PBE gives In4GaN3As2 in R3m, No. 160 (at p = 10 GPa) (remark: doubtful: the cell's symmetry or starting geometry may have kept it from a lower structure) an electronic density of states near the Fermi level (within about 0.2 eV) of 0.202 states/eV per atom.
PBEsol predicts that Sr2F3Cl in R3m has a bulk modulus of 44 GPa.
PBEsol predicts that Sn2Si3 in Cm, No. 8 (biaxial ε∥ = -1%, (001) plane) has a V/N of 25.0 Å³ per atom.
revPBE gives AuGaSe2 in P3m1 (on the lattice of AuInSe2) (remark: doubtful) an avg. Fermi velocity vF of 4.019 10⁵ m/s.
GFN1-xTB (tight binding) gives 4H-Si in P6_3/mmc, No. 194 a lowest zone-center optical phonon frequency (negative if imaginary) of 76.56 cm-1.
PBEsol+D3(BJ) predicts that 2H-CuAlO2 (biaxial ε∥ = +1.2%, (0001) plane) has a strain energy of 3.053 meV per atom and a direction-averaged in-plane stress σip (positive for tension) of 4.119 GPa.
PBE gives TiMo in Cmmm (+1% biaxial strain in the (001) plane, other dimensions held) a mean nearest-neighbour distance of 2.683 Å, a d_min(Ti–first shell) of 2.683 Å and a longest Ti–neighbour distance in the first coordination sphere of 3.210 Å.
r2SCAN gives W3MoGe2Si6 in C2/m, No. 12 (biaxial ε∥ = -2%, (100) plane) an electronic density of states near the Fermi level (within about 0.4 eV) of 0.119 states/eV per atom, a strain energy of 19.27 meV per atom and a direction-averaged in-plane stress σip (positive for tension) of -11.54 GPa.
PET-OMat-S (machine-learned potential) gives Sc2InAlN4 in C2/m, No. 12 a polycrystalline shear modulus in the Voigt-Reuss-Hill approximation of 111.6 GPa, a Hill Young's modulus EH of 280.6 GPa, a VRH Poisson's ratio of 0.257, a longitudinal wave velocity of the polycrystalline aggregate of 7.985 km s⁻¹, a transverse acoustic velocity vT in polycrystalline form of 4.564 km s⁻¹ and a Debye temperature from elastic constants of 675.9 K.
AM05 predicts that NbW2Mo in P2/m (-1% biaxial strain in the (001) plane) has an electronic density of states near the Fermi level (within about 0.2 eV) of 0.410 states/eV per atom, an avg. Fermi velocity vF of 7.889 10⁵ m/s, a strain energy of 4.640 meV per atom and a direction-averaged in-plane stress σip (positive for tension) of -4.770 GPa.
PBE predicts that rutile-type FeF2 (under uniaxial strain of +0.5% in the [001] direction) (remark: doubtful) has a lowest zone-center optical phonon frequency (negative if imaginary) of 83.83 cm-1.
GFN1-xTB (tight binding) predicts that VTiCN in P4/mmm, No. 123 has a V/N of 8.8 Å³ per atom.
MACE-MPA-0+D3(BJ) (machine-learned potential) gives CdSb in Pbca, No. 61 (under biaxial strain of +1.5% in the (001) plane, other dimensions fixed) a strain energy of 4.438 meV per atom and a direction-averaged in-plane stress σip (positive for tension) of 1.567 GPa.
PBE+U gives TlCoTiF7 in Cmcm, No. 63 a cell length a of 6.378 Å, a b of 10.80 Å and a lattice parameter c of 8.101 Å.
PBEsol gives Ni3Ag3GaBi in Pmm2 (at 2.5 GPa) a V/N of 15.6 Å³ per atom.
HSE03 predicts that Cu4ClI3 in Cm (at 2 GPa) has a computed band gap of 2.11 eV.
PBEsol predicts that In4GaBSb6 in Cm, No. 8 has a heat of formation of 0.10 eV/atom.
PBEsol gives Ag3Cu3Sn2 in Pmm2 (+0.75% biaxial strain in the (001) plane) a computed band gap of 0.00 eV.
PBEsol gives AgCd2AlTe4 in Amm2, No. 38 a heat of formation of -0.31 eV/atom.
MACE-MPA-0 (machine-learned potential) gives SnGe in F-43m, No. 216 (sheared by +0.75% between the [110] and [001] axes) a strain energy of 0.122 meV per atom and a shear stress τ of 0.182 GPa.
PBE predicts that HfGeO4 in Cmmm, No. 65 has a Debye temperature from elastic constants of 558.0 K.
LDA predicts that NbWS3Te in P3m1 (remark: doubtful: it includes the strain energy of another functional's geometry) has a heat of formation of -0.89 eV/atom.
revPBE predicts that TaNbS2F4 in P4/mmm, No. 123 has an electronic density of states near the Fermi level (within about 0.2 eV) of 0.443 states/eV per atom.
optB88-vdW predicts that MgAg2SiS4 in Aem2, No. 39 has an electron effective mass m* of 0.22 m₀.
vdW-DF-C09 gives NiTi2 in Fm-3m, No. 225 a lowest zone-center optical phonon frequency (negative if imaginary) of 233.0 cm-1.
PBEsol predicts that zinc-blende CdS (biaxial ε∥ = -2%, (001) plane) has a strain energy of 3.335 meV per atom and a direction-averaged in-plane stress σip (positive for tension) of -1.027 GPa.
PBEsol predicts that wurtzite ZnSe has a lowest zone-center optical phonon frequency (negative if imaginary) of 51.01 cm-1.
r2SCAN predicts that α-Si3N4 has a heat of formation of -1.28 eV/atom. When it is measured, the formation enthalpy is -828.7 kJ/mol (powder, 298.15 K, fluorine combustion calorimetry).
rev-vdW-DF2 predicts that MoReSe4 in P-6m2 (at 1.5 GPa) has a cell length a of 3.273 Å, a lattice parameter c of 12.67 Å, a calculated density of 8.450 g/cc, a mean nearest-neighbour distance of 2.533 Å, a d_min(Se–first shell) of 2.532 Å and a longest Se–neighbour distance in the first coordination sphere of 2.533 Å.
LDA gives TiN (biaxial ε∥ = +1%, (110) plane) an electronic density of states near the Fermi level (within about 0.2 eV) of 0.414 states/eV per atom and an avg. Fermi velocity vF of 7.119 10⁵ m/s.
SevenNet-0 (machine-learned potential) gives CdZnSSe in P3m1, No. 156 a V/N of 24.9 Å³ per atom.
PBE gives BaSrTi2O6 in Pm (+2.25% uniaxial strain along [010], other dimensions held) (remark: doubtful: the cells may differ in a second way, such as a distortion that only some of them made, so their differences needn't come from the stated change) a mh* (harmonic average over directions) of 1.181 m₀.